{"formula": "MnSn2", "sg": "I4/mcm, tetragonal", "xc": "PBE0", "net magnetization [μ_B/atom]": 1.25}
{"formula": "FeSO4", "sg": "Pnma", "xc": "BLYP", "remark": "in its own antiferromagnetic order", "net magnetization [μ_B/atom]": 0.00}
{"formula": "monazite CePO4", "xc": "B3LYP", "net magnetization [μ_B/atom]": 0.17}
{"formula": "PbTaSe2", "sg": "P-6m2, hexagonal", "xc": "vdW-DF-cx", "net magnetization [μ_B/atom]": 0.00}
{"formula": "almandine (Fe3Al2Si3O12)", "xc": "LDA", "remark": "in its own antiferromagnetic order", "net magnetization [μ_B/atom]": 0.00}
{"formula": "kagome Fe3Sn2", "sg": "R-3m, rhombohedral", "lab value": "net moment 1.26 μB/atom (roughly, at 5 K, by magnetometry, on a single crystal)", "xc": "PBE0", "net magnetization [μ_B/atom]": 1.67}
{"formula": "alpha-Tb", "lab value": "saturation moment per atom 9.25 μB", "xc": "B3LYP", "remark": "4f moments left out", "net magnetization [μ_B/atom]": 0.58}
{"formula": "K3GdF6", "sg": "P2_1/c, monoclinic", "xc": "HSE06", "net magnetization [μ_B/atom]": 0.70}
{"formula": "rock-salt EuTe", "sg": "Fm-3m", "xc": "r2SCANh", "remark": "in its own antiferromagnetic order", "net magnetization [μ_B/atom]": 0.00}
{"formula": "BaMn2As2", "sg": "I4/mmm, tetragonal", "xc": "BLYP", "remark": "in its own antiferromagnetic order", "net magnetization [μ_B/atom]": 0.00}
{"formula": "CsCeCdSe3", "sg": "Cmcm, orthorhombic", "xc": "r2SCAN+D4", "remark": "in its own antiferromagnetic order", "net magnetization [μ_B/atom]": 0.00}
{"formula": "K2Mn(SO4)2·2H2O", "sg": "P-1, triclinic", "xc": "LAK", "remark": "in its own antiferromagnetic order", "net magnetization [μ_B/atom]": 0.00}
{"formula": "Sc2Al", "sg": "P6_3/mmc, hexagonal", "xc": "r2SCAN+D3", "net magnetization [μ_B/atom]": 0.26}
{"formula": "MgCu2-type CeAl2", "xc": "SCAN", "net magnetization [μ_B/atom]": 0.44}
{"formula": "Fe2As", "sg": "P4/nmm", "xc": "BLYP", "remark": "in its own antiferromagnetic order", "net magnetization [μ_B/atom]": 0.00}
{"formula": "Ce3Ga3Ge2O10S3", "sg": "P-62c, hexagonal", "xc": "optB86b-vdW", "net magnetization [μ_B/atom]": 0.14}
{"formula": "Fe2MnGa", "sg": "Fm-3m, cubic", "xc": "r2SCAN", "remark": "in its own antiferromagnetic order", "net magnetization [μ_B/atom]": 0.00}
{"formula": "GdPt2", "sg": "Fd-3m, cubic", "lab value": "saturation moment per atom 2.26 μB", "xc": "optB86b-vdW", "remark": "in its own antiferromagnetic order", "net magnetization [μ_B/atom]": 0.00}
{"formula": "zinc-blende CuF", "xc": "r2SCAN+D3", "net magnetization [μ_B/atom]": 0.00}
{"formula": "Ba2BiFeS5", "sg": "Pnma, orthorhombic", "xc": "HSEsol", "remark": "in its own antiferromagnetic order", "net magnetization [μ_B/atom]": 0.00}
{"formula": "szomolnokite (FeSO4·H2O)", "xc": "AM05", "remark": "in its own antiferromagnetic order", "net magnetization [μ_B/atom]": 0.00}
{"formula": "Co2B", "sg": "I4/mcm, tetragonal", "lab value": "saturation moment per atom 0.5222 μB (single crystal, easy-axis spontaneous magnetization from Arrott-Belov plots)", "xc": "MS2", "net magnetization [μ_B/atom]": 0.84}
{"formula": "MoPt2-type VPt2", "xc": "rVV10", "net magnetization [μ_B/atom]": 0.00}
{"formula": "EuO", "sg": "Fm-3m", "lab value": "saturation moment per atom 3.4 μB (rock-salt)", "xc": "r2SCAN", "net magnetization [μ_B/atom]": 3.49}